{"compound": "face-centered cubic gold", "experiment": "longitudinal speed of sound = 3.24 km/s (polycrystal, 295 K), transverse speed of sound = 1.2 km/s (polycrystal, 295 K), Debye temperature = 165 K (fcc)", "method": "r²SCAN+rVV10", "longitudinal speed of sound [km/s]": 3.22, "transverse speed of sound [km/s]": 1.07, "Debye temperature [K]": 139}
{"compound": "B2 cesium bromide", "experiment": "a = 4.286 Å (CsCl type, 298 K)", "method": "BLYP", "lattice constant a [Å]": 4.518}
{"compound": "chalcopyrite silver gallium sulfide", "space_group": "I-42d", "experiment": "volume = 21.15 Å³/atom (diffraction)", "method": "DFT-LDA", "volume [Å³/atom]": 20.3}
{"compound": "CuV2S4", "space_group": "Fd-3m", "method": "revPBE+D3", "energy of formation [eV/atom]": -0.80}
{"compound": "1T-titanium diselenide", "space_group": "P-3m1", "experiment": "C11 = 120 GPa (trigonal, single crystal, inelastic neutron scattering), C12 = 42 GPa (trigonal, single crystal, inelastic neutron scattering), C33 = 39 GPa, C44 = 14.3 GPa, C66 = 39 GPa (trigonal, single crystal, inelastic neutron scattering)", "method": "BLYP", "remark": "it relaxed far from the starting structure; from a calculation that gave no moduli", "elastic constant C11 [GPa]": 52.3, "elastic constant C12 [GPa]": 11.5, "elastic constant C13 [GPa]": 0.0, "elastic constant C33 [GPa]": 0.0, "elastic constant C44 [GPa]": 0.0, "elastic constant C66 [GPa]": 20.4}
{"compound": "chalcopyrite manganese germanium diarsenide", "method": "DFT (r2SCAN)", "volume [Å³/atom]": 23.5}
{"compound": "double perovskite barium nickel tungstate", "experiment": "band gap = 3.2 eV (powder, UV-visible diffuse reflectance)", "method": "r²SCAN0", "calculated least direct gap [eV]": 5.79}
{"compound": "Sc5Ge3", "space_group": "P63/mcm", "method": "B3LYP", "volume [Å³/atom]": 20.5}
{"compound": "SrBi2Nb2O9", "space_group": "Cmc21", "system": "on the r2SCAN structure", "experiment": "band gap = 3.43 eV (powder, UV-visible absorption edge)", "method": "an optimally tuned hybrid with spin-orbit coupling", "calculated band gap [eV]": 4.05}
{"compound": "Co3O4", "space_group": "Fd-3m", "experiment": "a = 8.08 Å (powder X-ray diffraction)", "method": "revPBE+D3", "remark": "D3 may have made this false", "lattice constant a [Å]": 8.067}
{"compound": "tetragonal bismuth oxybromide", "space_group": "P4/nmm", "experiment": "formation enthalpy = -297 kJ/mol", "method": "r²SCAN+D3", "energy of formation [eV/atom]": -1.27}
{"compound": "Hg3AsS4Cl", "space_group": "P63mc", "system": "on the r2SCAN structure", "experiment": "band gap = 2.41 eV (optical absorption)", "method": "QSGW with the vertex", "calculated band gap [eV]": 2.82}
{"compound": "cubic silicon nitride", "system": "on the r2SCAN structure", "experiment": "band gap = 4.8 eV (c (cubic))", "method": "mTASK", "calculated least direct gap [eV]": 5.12}
{"compound": "GdAg2", "space_group": "I4/mmm", "method": "revPBE", "spin moment of Gd [μB]": 7.00}
{"compound": "layered perovskite distrontium ruthenate", "method": "SCAN", "energy of formation [eV/atom]": -2.38}
{"compound": "wüstite (iron(II) oxide)", "experiment": "ordered moment = 4.03 μB (for Fe, for the composition Fe₀.₉₉O, at 8 K, by neutron diffraction, on a powder)", "method": "optB86b-vdW", "spin moment of Fe [μB]": 3.28}
{"compound": "ErBiW2O9", "space_group": "Pnma", "method": "BLYP", "energy of formation [eV/atom]": -2.46}
{"compound": "Ba4Ga4SnSe12", "space_group": "P-421c", "method": "RPBE", "energy of formation [eV/atom]": -1.15}
{"compound": "vacancy-ordered double perovskite cesium tin(IV) iodide", "experiment": "a = 11.642 Å (cubic K2PtCl6 type, 300 K, powder XRD)", "method": "RPBE", "lattice constant a [Å]": 12.720}
{"compound": "monoclinic zinc tungstate", "experiment": "volume = 11.07 Å³/atom (293 K, diffraction)", "method": "revTPSS", "volume [Å³/atom]": 11.1}
{"compound": "Si2ON2 (disilicon dinitride oxide)", "space_group": "Cmc21", "method": "revPBE+D3", "elastic constant C33 [GPa]": 301, "elastic constant C44 [GPa]": 132, "elastic constant C66 [GPa]": 71.0}
{"compound": "defect chalcopyrite zinc indium telluride", "system": "on the r2SCAN+rVV10 structure", "experiment": "band gap = 1.4 eV (roughly, a direct gap, at an unstated temperature, by optical absorption)", "method": "an optimally tuned hybrid with spin-orbit coupling", "calculated band gap [eV]": 1.64}
{"compound": "Ag8GeS6", "space_group": "Pna21", "experiment": "band gap = 1.39 eV (single crystal, photocurrent quantum yield spectra)", "method": "HSEsol", "calculated band gap [eV]": 1.47}
{"compound": "CuP2 (copper diphosphide)", "space_group": "P21/c", "experiment": "a = 5.8, b = 4.806, c = 7.526 Å (X-ray diffraction, on the paper's own axes)", "method": "DFT (PBE)", "lattice constant a [Å]": 5.811, "lattice constant b [Å]": 4.833, "lattice constant c [Å]": 7.553, "cell angle β [degrees]": 112.55}
{"compound": "B3 aluminum phosphide", "method": "revPBE", "volume [Å³/atom]": 21.2}
{"compound": "Bi2CdS4", "space_group": "C2/m", "method": "MS2", "volume [Å³/atom]": 24.6}
{"compound": "hexagonal tungsten carbide", "space_group": "P-6m2", "experiment": "longitudinal speed of sound = 6.89 km/s (ultrasonic), transverse speed of sound = 4.4 km/s (ceramic, 98.5% dense, sound velocity measurement), Debye temperature = 493 K (hexagonal, calorimetric, computed per mole of metal atoms, not per mole of all atoms, low-temperature specific heat)", "method": "LAK", "longitudinal speed of sound [km/s]": 7.20, "transverse speed of sound [km/s]": 4.42, "Debye temperature [K]": 660}
{"compound": "FeBr2 (iron(II) bromide)", "space_group": "P-3m1", "experiment": "volume = 25.63 Å³/atom (293 K, diffraction)", "method": "BEEF-vdW", "volume [Å³/atom]": 27.4}
{"compound": "spinel cadmium ferrite", "method": "r²SCAN+D3", "remark": "in its own antiferromagnetic order", "net moment [μB/atom]": 0.00}
{"compound": "sphalerite zinc telluride", "experiment": "C44 = 31.2 GPa (300 K)", "method": "BLYP", "elastic constant C33 [GPa]": 54.9, "elastic constant C44 [GPa]": 27.2, "elastic constant C66 [GPa]": 27.2}
{"compound": "CsLu7S11", "space_group": "Cmce", "method": "BLYP", "calculated band gap [eV]": 2.13}
{"compound": "Al2W3O12 (aluminum tungstate)", "space_group": "Pbcn", "method": "B3LYP", "isotropic shear modulus [GPa]": 43.0, "isotropic Young's modulus [GPa]": 108, "isotropic Poisson's ratio": 0.259, "elastic constant C11 [GPa]": 107, "elastic constant C12 [GPa]": 34.8, "elastic constant C13 [GPa]": 40.3}